Computed values

rhombohedral LaCrAs2 (space group R-3m), (11-20) face, 8.0 Å thick film | r2SCAN | mean distance to the nearest neighbour 2.643 Å | distance between the film's outermost nuclei 6.198 Å | shortest distance between two atoms 2.500 Å
orthorhombic ordered Ta0.5Nb1.5C (space group Pmn2_1), (100) face, 4.6 Å thick film | r2SCAN | mean distance to the nearest neighbour 2.100 Å | distance between the film's outermost nuclei 3.092 Å | shortest distance between two atoms 2.051 Å
IrCo2Al4 (space group R-3m), neutral Co-on-Ir antisite, 28-atom cell | r2SCAN | density of states within about 0.4 eV of the Fermi level 0.601 states/eV per atom
Nb3Te4 (space group P63/m), Br substituting for Te (6-fold site), 1 in 16 | WC | density of states within about 0.4 eV of the Fermi level 0.447 states/eV per atom
orthorhombic Zr4AgAu3Zn8 (space group Imm2) | r2SCAN+rVV10+SOC (remark: doubtful: it includes the strain energy of another functional's geometry) | formation energy -0.4 eV/atom
hexagonal RhCo4 (space group P-6m2) | PBEsol | lattice constant a 2.538 Å | lattice constant c 20.14 Å
monoclinic CuTeSeCl (space group P2_1/c), sheet, 1-layer | HSE06+D3 | ionization energy 6.1 eV
trigonal Cd3HgSeTe3 (space group P3m1), Sb_Te defect (next to 4 Cd), substitution level 1/12 | BEEF-vdW | computed gap between filled and empty levels 0.000 eV
wolframite InNbO4 | PBEsol | volume 12 Å³/atom; vs experiment: volume 11.96 Å³/atom (diffraction)
trigonal TiSi2 (space group P3_212), Pd_Si defect, substitution level 1/18 | PBEsol | density of states within about 0.4 eV of the Fermi level 0.512 states/eV per atom
triclinic Rb2AgAsS4 (space group P1) | HSE06 | lattice constant a 7.825 Å | lattice constant b 11.26 Å | lattice constant c 11.53 Å
orthorhombic PbN3Br (space group Pnma) | PBEsol | mean electron effective mass 0.61 m_e